PET-OMat-S (machine-learned potential) predicts that Pd₂AgSn (space group P4/mmm) has an elastic stiffness constant C44 of 52.55 GPa, a polycrystalline Poisson's ratio ν (Hill average) of 0.378, a longitudinal wave speed c_L in a polycrystal of 3.949 km s⁻¹, an aggregate shear-wave velocity V_S of 1.747 km s⁻¹ and a Debye temperature Θ_D from the average sound velocity of 227.2 K.
AM05 predicts that Fe₄Al (space group I4/m) has a density of states within about 0.2 eV of the Fermi energy of 0.906 states/eV per atom, a spin polarization near the Fermi level of -14.56 % and a largest atomic spin magnetic moment of 2.096 Bohr magnetons.
mTASK gives C₉H₃Br₂NO₂S (space group C2/c) a theoretical E_g (direct) of 3.574 eV.
DFT-r2SCAN predicts that TaP (tantalum phosphide) (space group I4₁md) (under biaxial strain of -1.5% in the (100) plane) has a c-axis lattice parameter of 11.25 Å, a ρ of 11.36 g/cm³, a mean nearest-neighbour (NN) spacing of 2.510 Å, a shortest P–X distance (X in the first shell) of 2.500 Å, a d_max from P to its first coordination shell of 2.525 Å and a perpendicular strain ε_⊥ along the (100) normal of 1.317 %. Experimentally, unstrained TaP (body-centred tetragonal, non-centrosymmetric, I41md) has a = 3.32, c = 11.34 Å (single crystal, 300 K, x-ray diffraction). Experimentally, unstrained TaP (tetragonal, I41md) has a density of 11.15 g/cm³.
DFT-HSE06 gives Mn₂Rh₃Ge (space group P6₃/mmc) (remark: not the ground state) a cell volume per atom of 15.3 Å^3/atom.
DFT-PBEsol gives FeCo₃Pd (space group P2₁/m) a magnetic moment per atom of 1.60 μ_B/atom.
DFT-r2SCAN predicts that Cu2P2O7 (space group P21/c) (remark: doubtful) has a directionally averaged hole effective mass (harmonic mean) of 2.981 m₀.
DFT (LDA) predicts that SrCuMnGe₂ (space group I-4m2) (remark: without LO-TO splitting) has a highest Γ-point phonon frequency of 263 cm⁻¹.
PET-MAD-S 1.6+D3(BJ) (machine-learned potential) gives ZrSPo (space group Pnma) a cell volume per atom of 28.0 Å^3/atom.
DFT (LDA) gives wurtzite cadmium selenide (space group P6₃mc) (shear strain of +6.75% between the [11-20] and [0001] directions) a CBM effective mass of 0.05 m₀. Experiment gives unstrained CdSe (P63mc) an electron mass of 0.13 m_e (at Γ).
WC gives TiNiAl₆ (space group C2) a density of states within about 0.4 eV of the Fermi energy of 0.416 states/eV per atom.
SevenNet-0 (machine-learned potential) predicts that FeIr3Ni2 (space group Cmmm) has a lowest zone-center optical phonon frequency (negative if imaginary) of 103.9 cm⁻¹.
MACE-MPA-0 (machine-learned potential) predicts that Li7Mn5O12 (space group P2/m) (-3% biaxial strain in the (100) plane) has a total energy per atom referenced to zero strain of 16.78 meV atom⁻¹ and a direction-averaged in-plane stress σ_ip (positive for tension) of -10.13 GPa.
vdW-DF2 predicts that Cd₄ZnS₅ (space group R3m) has a directionally averaged hole effective mass (harmonic mean) of 0.329 m₀.
DFT-r2SCAN gives Nb₂Ru₇Co (space group P3m1) a density of states within about 0.2 eV of the Fermi energy of 0.864 states/eV per atom, a spin polarization near the Fermi level of -6.02 % and a largest atomic spin magnetic moment of 1.592 Bohr magnetons.
DFT-r2SCAN predicts that LaPtGe2 (space group Cmcm) has a cell volume per atom of 21.2 Å^3/atom.
GLLB-SC gives Zn₅HgS₆ (space group P1) a CBM effective mass of 0.16 m₀.
DFT-r2SCAN predicts that Hf₅Zn₃ (space group P4/mmm) (under biaxial strain of -3% in the (001) plane) has a perpendicular strain ε_⊥ along the (001) normal of 4.619 %.
PET-MAD-S 1.6 (machine-learned potential) gives an atomically thin sheet of B₂NSb a lowest zone-center optical phonon frequency (negative if imaginary) of 126.2 cm⁻¹.
LDA (VWN) predicts that Sr₄Au₃Sb (space group I4/mmm) has a theoretical band-gap energy of 0.00 eV.
DFT-HSE06 predicts that MnRh2SeO8 (space group P2/m) (on the lattice of MnRh2TeO8) has a magnetic moment per atom of 0.15 μ_B/atom.
DFT (LDA) gives orthorhombic KDP a theoretical band-gap energy of 5.37 eV. As measured, KH2PO4 (I-42d) has a band gap of 6.95 eV (298 K).
DFT-r2SCAN predicts that InAlWO6 (space group P-31c) (-2.4% biaxial strain in the (11-20) plane) has a CBM effective mass of 1.14 m₀.
r²SCAN+rVV10 predicts that CaCO₃ (calcium carbonate) (space group Pmmn) (with the lattice vectors of SrCO₃) has a directionally averaged hole effective mass (harmonic mean) of 1.916 m₀.
DFT-r2SCAN gives ZrTa₂Ti₃Ge₂Si (space group Amm2) a cell volume per atom of 16.6 Å^3/atom.
DFT-r2SCAN predicts that In₃BAs₄ (space group Cm) (remark: doubtful: two programs disagree under PBEsol) has a ρ of 5.589 g/cm³.
DFT-HSE06 gives Ba₂CuAgSb₂ (space group P-6m2) (-2% uniaxial strain parallel to [11-20]) a theoretical E_g (direct) of 0.797 eV, a total energy per atom referenced to zero strain of 3.347 meV atom⁻¹ and a longitudinal stress in uniaxial tension (+) or compression (−) of -1.856 GPa.
DFT-r2SCAN predicts that V₆Pb₂O (space group P-3m1) (with the lattice vectors of Ti₆Pb₂O) has a theoretical band-gap energy of 0.00 eV.
HISS predicts that Zr₂OsCo (space group R-3m) (under biaxial strain of -3% in the (110) plane) (remark: not the ground state) has a magnetic moment per atom of 0.00 μ_B/atom.
HSEsol predicts that CsRbRuCl4Br2 (space group I-4m2) has a largest atomic spin magnetic moment of 1.528 Bohr magnetons.
TM gives CoPt₇ (space group Fm-3m) (antiferromagnetic order between adjacent (001) planes) (remark: doubtful: it includes the strain energy of another functional's geometry) a total energy with respect to the ferromagnetically initialised solution of 47.70 meV per Co atom.
vdW-DF predicts that Mn3IrRhSe8 (space group Cm) (at 4 GPa) (remark: not the ground state) has a magnetic moment per atom of 0.66 μ_B/atom.